DFT results

Compound & Symmetry & Case & Method & Remark & Result & measured \\
\hline
wurtzite AlN with 41.7% Sc on the cation sublattice & - & (0001) film, +1% biaxial strain, one Al28Sc20N48 SQS & PBEsol & not checked against measurements & unit-cell dimension a 3.351 angstrom; lattice constant c 4.825 angstrom & - \\
K2Ni12As7 & P-6, No. 174 & - & r²SCAN & - & length of lattice vector a 9.472 angstrom; lattice parameter c 3.796 angstrom & a = 9.429, c = 3.743 Å (diffraction) \\
wurtzite GaN with 8.33% La on the cation sublattice & - & (0001) film, -1% biaxial strain, one Ga44La4N48 SQS & r²SCAN & not checked against measurements & unit-cell dimension a 3.224 angstrom; lattice constant c 5.292 angstrom & - \\
perovskite BaTiO3 & - & (110) film at -2% biaxial strain, space group Amm2, pseudocubic axes a ≤ b & LDA & not checked against measurements & length of lattice vector a 3.935 angstrom; b-axis length 3.935 angstrom; lattice parameter c 3.869 angstrom; V_f.u. 59.87 Å³; mean bridging-anion bond angle between neighbouring octahedra 174.9 degrees; largest deviation of α, β or γ from 90° 1.9 degrees & - \\
Pca2₁ ZrO2 with 6.25% Y on cation sites, compensated by vacancies on 1.56% of O sites & - & (111) film, -2% biaxial strain, one Zr30Y2O63 SQS & r²SCAN & not checked against measurements & unit-cell dimension a 5.244 angstrom; b-axis lattice constant 5.055 angstrom; lattice constant c 5.106 angstrom & - \\
NiSbS (nickel antimony sulfide) & P2_13, No. 198 & - & r²SCAN & - & length of lattice vector a 5.934 angstrom & a = 5.88 Å (NiSSb type) \\
SrCu2Ge2 & I4/mmm, No. 139 & - & r²SCAN & - & length of lattice vector a 4.247 angstrom; lattice parameter c 10.205 angstrom & a = 4.28, c = 10.31 Å \\
wurtzite AlN with Mg on 8.33% of the cation sites and Ti on 8.33% of the cation sites & - & (0001) film at 0% biaxial strain, one quasi-random Al40Mg4Ti4N48 cell & LDA & not checked against measurements & unit-cell dimension a 3.131 angstrom; lattice constant c 4.941 angstrom & - \\
SrTiO3/SrHfO3 superlattice (perovskite structure, (110) orientation) & - & cation planes per layer: 1 and 1, stress: zero, space group: P21, axes: pseudocubic with a ≤ b & r2SCAN+rVV10 & not checked against measurements & length of lattice vector a 3.977 angstrom; b-axis length 3.981 angstrom; lattice parameter c 4.045 angstrom; V_f.u. 64.05 Å³; mean bridging-anion bond angle between neighbouring octahedra 163.0 degrees; largest deviation of α, β or γ from 90° 0.2 degrees & - \\
fluorite-type scandium dihydride & - & - & PBEsol & - & length of lattice vector a 4.726 angstrom & a = 4.783 Å (diffraction) \\
polar orthorhombic (Pca21) HfO2 with Mg on 6.25% of the cation sites and compensating vacancies on 3.12% of the O sites & - & (001) film at 0% biaxial strain, one quasi-random Hf30Mg2O62 cell & LDA & not checked against measurements & unit-cell dimension a 5.156 angstrom; b-axis lattice constant 4.982 angstrom; lattice constant c 5.014 angstrom & - \\
Ag (silver) & Fm-3m, No. 225 & - & PBEsol & - & length of lattice vector a 4.0536 angstrom & a = 4.09 Å (fcc) \\